Simulation summary

According to hybrid DFT (HSE06), YTl2InCl6 [R3] has an electron effective mass m* of 1.55 m_0. According to hybrid DFT (HSE06), CsKO2Cl [Cm] has an atomic volume of 27.9 Å³/atom. According to DFT (r2SCAN), CdZn3Pd3Ba3Si2 [Cm, #8] has a density of electronic states g(E) within roughly 0.4 eV on either side of the Fermi level of 0.539 states/eV per atom. According to r²SCAN+D3(BJ), AgCaSCl [R-3m, #166] (cell parameters taken from CaAgSeCl) has a lowest optical phonon frequency at Γ (imaginary shown as negative) of 46.59 1/cm. At the PET-OMat-S (machine-learned potential) level, copper silver bromide (CuAg3Br4) [P-43m, #215] shows a B0 of 32 GPa. At the OFR2 level, iron silver oxide (FeAgO4) [I-4, #82] shows a total magnetic moment per atom of 0.17 μB/atom. At the DFT (PBEsol) level, ordered Ba1.5Sr0.5GeSe4 [Pm, #6] shows an orientationally averaged electronic relative permittivity εr,∞ of 6.437 and a zero-frequency electronic refractive index (directional average) of 2.537. According to rev-vdW-DF2, PtS2 [P63mc] (+1.6% biaxial strain in the (0001) plane) has an energy difference ΔE with respect to the unstrained lattice of 5.985 meV/atom and a half-trace of the in-plane stress tensor (compression negative) of 3.223 GPa. At the DFT (r2SCAN) level, beryllium magnesium cadmium selenide (BeMgCd2Se4) [P-42m, #111] shows an orientationally averaged electronic relative permittivity εr,∞ of 5.684, a zero-frequency electronic refractive index (directional average) of 2.384 and a birefringence Δn (ne − no) of 0.029. At the DFT (r2SCAN) level, ordered Sr0.5Ca0.5Br [R-3m, #166] shows a lowest optical phonon frequency at Γ (imaginary shown as negative) of 40.06 1/cm. At the DFT-LDA level, PbHgCuAgTe4 [I-4, #82] (remark: without LO-TO splitting) shows a maximum zone-center phonon frequency (no LO-TO splitting) of 186 1/cm. At the DFT (PBEsol) level, Cd2Y intermetallic [Fd-3m, #227] shows a B0 of 69 GPa. At the DFT (PBEsol) level, NiAuIn2 intermetallic [P-3m1, #164] shows a Debye temperature from elastic constants of 205.6 K. According to DFT (PBEsol), magnesium aluminum titanium oxide (MgAl2TiO6) [R3, #146] has an εs of 14.9. According to hybrid DFT (HSE06), In4N2PAs [Cm, #8] has a computed bandgap of 0.00 eV. At the DFT (PBEsol) level, indium mercury telluride (In2HgTe2) [P21/m, #11] (remark: without LO-TO splitting) shows a maximum zone-center phonon frequency (no LO-TO splitting) of 122 1/cm. According to DFT (PBEsol), NbFr2SeICl4 [I4mm, #107] has a ΔHf of -1.49 eV per atom. At the HSE06+D3(BJ) level, zirconium tantalum tin selenide (ZrTaSnSe6) [P3m1, #156] shows a lowest optical phonon frequency at Γ (imaginary shown as negative) of 26.13 1/cm. According to DFT (r2SCAN), Ca2NI [P63/mmc, #194] (at p = 0.5 GPa) has a computed bandgap of 2.75 eV. Experiment gives Li3TaO4 (alloy, Fm-3m) a band gap of 4.65 eV. According to B1WC, lithium tantalum oxide (Li3TaO4) [C2/m, #12] has a computed bandgap of 4.04 eV. According to DFT (PBEsol), hafnium rhodium silicide (HfRhSi2) [Pmn21, #31] has an atomic volume of 14.8 Å³/atom. According to BEEF-vdW, ordered In0.25Al0.75 [C2/m, #12] has a computed bandgap of 0.00 eV. According to r²SCAN+SOC, CdTaN2 [I41/amd] has a computed bandgap of 0.00 eV. At the rMS-RPBEl level, AlB2-type TaB2 [P6/mmm] (-3% uniaxial strain along [11-20], other dimensions held) shows a density of electronic states g(E) within roughly 0.2 eV on either side of the Fermi level of 0.326 states/eV per atom, an avg. Fermi velocity vF of 8.992 10⁵ m/s, an energy difference ΔE with respect to the unstrained lattice of 17.61 meV/atom and a uniaxial stress σ (positive in tension) of -21.16 GPa. At the HISS level, calcium yttrium carbide (CaYC4) [Cmmm, #65] (under uniaxial strain of +3% in the [001] direction) shows a density of electronic states g(E) within roughly 0.2 eV on either side of the Fermi level of 0.128 states/eV per atom, an energy difference ΔE with respect to the unstrained lattice of 5.563 meV/atom and a uniaxial stress σ (positive in tension) of 4.006 GPa. According to DFT (PBEsol), Y3ZnCu2 intermetallic [P4/mmm, #123] has an atomic volume of 20.6 Å³/atom. According to TASK, indium gallium fluoride (In2GaF5) [I4mm, #107] has a computed bandgap of 4.31 eV. At the PET-OMat-S (machine-learned potential) level, Ba2PI [P-3m1, #164] shows an atomic volume of 41.2 Å³/atom. According to DFT (r2SCAN), ordered Mg0.25Cd0.5Zn0.25S [P-42m, #111] has an orientationally averaged electronic relative permittivity εr,∞ of 4.982, a zero-frequency electronic refractive index (directional average) of 2.232 and a birefringence Δn (ne − no) of 0.017. According to DFT (r2SCAN), ordered Hg0.125Zn0.875S0.75Te0.25 [P3m1, #156] ((0001)-plane biaxial strain: +2%) has an energy difference ΔE with respect to the unstrained lattice of 6.902 meV/atom and a half-trace of the in-plane stress tensor (compression negative) of 2.384 GPa. According to DFT (PBEsol), Y2Rh intermetallic [Fm-3m, #225] has a density of 6.154 g/cc, a mean nearest-neighbour distance of 2.908 angstrom, a lattice parameter a of 6.717 angstrom and an average nearest-neighbor distance at the 3-coordinate Y site of 2.908 angstrom. According to DFT (r2SCAN), Ti2CuAl intermetallic [P4/mmm, #123] has a density of electronic states g(E) within roughly 0.2 eV on either side of the Fermi level of 1.148 states/eV per atom, an avg. Fermi velocity vF of 3.013 10⁵ m/s, a Drude plasma energy ħω_p averaged over directions of 5.066 eV, an in-plane Drude plasma frequency of 5.673 eV, an intraband plasma energy for polarisation parallel to the c axis of 3.551 eV and a direction-averaged ρλ of 7.260 10⁻¹⁶ Ω m².